* Cs2TaCl6 (P-3m1): DFT (LDA) atomic volume 27 Å^3/atom; vs experiment: Cs2TaCl6 (Fm-3m): volume 30.10 Å³/atom (200 K, diffraction)